Computed values

compound & space group & system & functional & remark & result & experiment \\
\hline
orthorhombic Hf$_{3}$In$_{3}$Ti$_{2}$ & Immm & - & r2SCAN+SOC & - & calculated E$_{g}$ 0.00 eV & - \\
C2H3N5O2 & P212121 & - & TASK & doubtful & reciprocal of the direction-averaged inverse hole effective mass 5.979 m_e & - \\
triclinic AgCaMgSr & P$\bar{1}$ & - & r2SCAN & - & volume per atom 31.7 Å³ per atom & - \\
orthorhombic AlAs$_{2}$Ga$_{2}$N & Imm2 & - & r2SCAN & - & E$_{form}$ -0.43 eV/atom & - \\
tetragonal Ag$_{4}$Ba$_{3}$CaF$_{4}$Se$_{2}$Te$_{2}$ & I4mm & +2.4% (001) biaxial strain & PBEsol & - & volume per atom 22.3 Å³ per atom & - \\
orthorhombic Al$_{6}$NbZr & Amm2 & - & PET-MAD-S 1.6 (machine-learned potential) & - & E$_{form}$ -0.41 eV/atom & - \\
trigonal zinc(II) bromide (ZnBr$_{2}$) & P$\bar{3}$m1 & - & BEEF-vdW & - & calculated E$_{g}$ 3.07 eV & - \\
tetragonal N$_{5}$Ti$_{4}$ & I4/m & strained +3.6% in shear between [110] and [001] & PBEsol & - & spectral reflectance at 589 nm 40.34 %; optical constant n at 589 nm 3.082; 589 nm extinction coefficient 2.001; optical constant n at 193 nm 2.084; 193 nm extinction coefficient 2.081 & - \\
monoclinic C$_{6}$H$_{9}$N$_{3}$S$_{2}$ & P2$_{1}$ & - & HSE06+D3(BJ) & - & calculated E$_{g}$ 2.91 eV & - \\
Mg2Pb2S3Se & Cmm2 & - & MACE-MPA-0 (machine-learned potential) & - & E$_{form}$ -0.83 eV/atom & - \\
orthorhombic lithium selenogallate (LiGaSe$_{2}$) & Ibam & - & r2SCAN+D3(BJ) & - & calculated minimum direct energy gap 2.892 eV & LiGaSe2 (Pna21): band gap 3.34 eV (single crystal, 298 K) \\
MoCu & Pm-3m & - & r2SCAN & - & volume per atom 13.6 Å³ per atom & - \\
Zr3InN & Pm-3m & - & r2SCAN & - & volume per atom 18.3 Å³ per atom & - \\
AlIn2GaP3Sb & Pm & - & HSE06 & - & shortest P–neighbor distance in the first coordination shell 2.360 Å; longest P–neighbour distance in the first coordination sphere 2.641 Å & - \\
rhombohedral Ag$_{2}$Mn$_{2}$NiO$_{6}$ & R3 & at 6 GPa & PBEsol & - & electron effective mass m* 1.39 m_e & - \\
ilmenite NiTiO3 & R-3 & +2% uniaxial strain along [0001] & PBEsol & - & largest local spin magnetic moment μ$_{spin}$ 1.492 μ_B; E(ε) − E(0) 2.354 meV atom⁻¹; uniaxial stress (+ tensile, − compressive) 4.061 GPa & unstrained NiTiO3 (R-3): ordered moment 2.25 μB (powder, for Ni, neutron diffraction) \\